{"formula": "(100) Al2Ga3Sb5 surface", "sg": "C2", "case": "19.4 Å film", "xc": "DFT (PBEsol)", "IP [eV]": 4.86}
{"formula": "Pd2Te3", "case": "(10-10) film, about 11 Å thick", "xc": "DFT (PBEsol)", "WF [eV]": 4.75}
{"formula": "Sc3Y5As4P4", "sg": "C2/m", "xc": "N12-SX", "computed VBM–CBM gap [eV]": 0.00}
{"formula": "AuY6Se5", "sg": "C2/m", "case": "phosphorus replacing selenium (PSe) (site 3 of 3), 6.67% P", "xc": "SCAN+rVV10", "electronic density of states near the Fermi level (within about 0.4 eV) [states/eV per atom]": 0.361}
{"formula": "InSbTe2", "sg": "P4/mmm", "case": "neutral vacant antimony site (VSb), 32-atom cell, from the pure elements", "xc": "optB88-vdW", "remark": "doubtful: it includes the strain energy of another functional's geometry", "ΔE_f [eV]": -0.01}
{"formula": "Mg2Ge2PSbAs2", "sg": "C2", "xc": "r2SCAN0", "computed VBM–CBM gap [eV]": 2.23}
{"formula": "CsO4Br", "sg": "I41/amd", "case": "(001) surface, 18.5 Å film", "xc": "HSE12s", "electron affinity [eV]": 2.69}
{"formula": "(100) Rh2Sb surface", "sg": "Pnma", "case": "8.5 Å film", "xc": "HSE06 hybrid DFT", "electronic density of states near the Fermi level (within about 0.4 eV) [states/eV per atom]": 0.543}
{"formula": "low-temperature orthorhombic NaCN", "sg": "Pmmn", "case": "(001) surface, 4.9 Å film", "xc": "MS1", "electron affinity [eV]": 1.86}
{"formula": "(11-20) GaCuMn surface", "sg": "P-6m2", "case": "6.1 Å film", "xc": "PBEsol+SOC", "WF [eV]": 4.63}
{"formula": "(110) alpha-ZrSi surface", "case": "9.9 Å film", "xc": "HSE03", "remark": "doubtful: it includes the strain energy of another functional's geometry", "E_surf [J/m2]": 1.92}
{"formula": "Mo2SSe3", "sg": "P3m1", "case": "neutral vacant selenium site (VSe) (site 3 of 3), 24-atom cell", "xc": "r2SCAN+D3(BJ)", "average outward relaxation of the first-neighbor shell around the defect [angstrom]": -0.040, "max. displacement of host atoms [angstrom]": 0.044}
{"formula": "TaS2", "sg": "R-3m", "xc": "DFT-LDA", "electronic density of states near the Fermi level (within about 0.4 eV) [states/eV per atom]": 0.474}
{"formula": "ThLi2K2S4", "sg": "C2/m", "case": "calcium replacing potassium (CaK), 1 in 8", "xc": "r2SCAN meta-GGA", "lattice parameter along the a axis [angstrom]": 14.92, "unit-cell parameter b [angstrom]": 4.089, "c [angstrom]": 7.508, "⟨d⟩ from the doped site to its 10 NNs [angstrom]": 3.281, "change in average atomic volume [%]": -3.017}
{"formula": "Al2CoPt6", "sg": "Fmmm", "xc": "EAM (force field)", "B_0 [GPa]": 236}
{"formula": "MgNi2Si2", "sg": "I4/mmm", "case": "(100) surface, 9.5 Å film", "xc": "HSE12s", "computed VBM–CBM gap [eV]": 0.00}
{"formula": "BiInSc4N2", "sg": "P-6m2", "case": "neutral vacant bismuth site (VBi), 32-atom cell", "xc": "r2SCAN meta-GGA", "average outward relaxation of the first-neighbor shell around the defect [angstrom]": -0.006, "max. displacement of host atoms [angstrom]": 0.479}
{"formula": "MnCo5Ga2", "sg": "I4/mmm", "case": "(100) surface, 4.0 Å film", "xc": "DFT (PBEsol)", "E_surf [J/m2]": 1.98}
{"formula": "(10-10) SnZnCa surface", "sg": "P63mc", "case": "12.0 Å film", "xc": "HSE06 hybrid DFT", "electronic density of states near the Fermi level (within about 0.2 eV) [states/eV per atom]": 0.342}
{"formula": "IrCrTi2", "sg": "Fm-3m", "xc": "PET-OMat-S (machine-learned potential)", "formation enthalpy [eV/atom]": -0.57}
{"formula": "NbRhPtPd", "sg": "I-4m2", "case": "Ir substituting for Rh, 11.1% Ir", "xc": "r2SCAN meta-GGA", "lattice parameter along the a axis [angstrom]": 3.951, "c [angstrom]": 7.775, "⟨d⟩ from the doped site to its 12 NNs [angstrom]": 2.780, "change in average atomic volume [%]": 0.096}
{"formula": "Al6NiTi", "sg": "C2", "xc": "r2SCAN+rVV10", "remark": "doubtful: it includes the strain energy of another functional's geometry", "formation enthalpy [eV/atom]": -0.31}
{"formula": "Mn2CuAs2O8", "sg": "P-1", "case": "neutral O vacancy (site 4 of 4), 26-atom cell, from the pure elements", "xc": "DFT-LDA", "remark": "doubtful: it includes the strain energy of another functional's geometry", "ΔE_f [eV]": 2.23}
{"formula": "Y4C5", "sg": "Pbam", "case": "B substituting for C (site 1 of 3), 1 in 20", "xc": "DFT (PBEsol)", "substitution energy E_sub [eV]": 1.06}
{"formula": "zircon-type VLuO4", "case": "gallium replacing vanadium (Ga_V), 1 in 6", "xc": "DD-PBE0", "computed largest gap near E_F [eV]": 3.125, "computed energy of the lowest unoccupied state relative to the highest occupied state [eV]": 0.000, "total magnetization of the cell [μ_B]": 2, "maximum local spin moment [μ_B]": 0.409, "measured": "undoped VLuO4 (I41/amd): band gap = 3.79 eV (normal-incidence reflectance maximum)"}
{"formula": "Mo4TaS10", "sg": "Cm", "case": "neutral vacant sulfur site (VS) (site 5 of 10), 30-atom cell, from the pure elements", "xc": "rVV10", "ΔE_f [eV]": 3.03}
{"formula": "(110) CdSnSe2 surface", "sg": "P4/mmm", "case": "11.6 Å film", "xc": "r2SCAN meta-GGA", "electronic density of states near the Fermi level (within about 0.2 eV) [states/eV per atom]": 0.164}
{"formula": "Cu2Ta3", "sg": "Fmmm", "xc": "PET-MAD-S 1.6 (machine-learned potential)", "cell volume per atom [Å3/atom]": 15.5}
{"formula": "thortveitite-type Sc2Ge2O7", "case": "silver replacing scandium (AgSc), 25% Ag", "xc": "HSE06 hybrid DFT", "lattice parameter along the a axis [angstrom]": 6.331, "unit-cell parameter b [angstrom]": 8.903, "c [angstrom]": 4.930, "⟨d⟩ from the doped site to its 6 NNs [angstrom]": 2.154, "change in average atomic volume [%]": -0.235}
{"formula": "Ga4N2PAs", "sg": "Pm", "xc": "r2SCAN+SOC", "electronic density of states near the Fermi level (within about 0.4 eV) [states/eV per atom]": 0.076}
{"formula": "Ti4In3", "sg": "P63/m", "case": "(0001) surface, 11.8 Å film", "xc": "r2SCAN+D3(BJ)-ATM", "WF [eV]": 4.32}
{"formula": "Rh3Zn2Al", "sg": "Cmmm", "case": "(010) surface, 12.6 Å film", "xc": "DFT (PBEsol)", "E_surf [J/m2]": 2.24}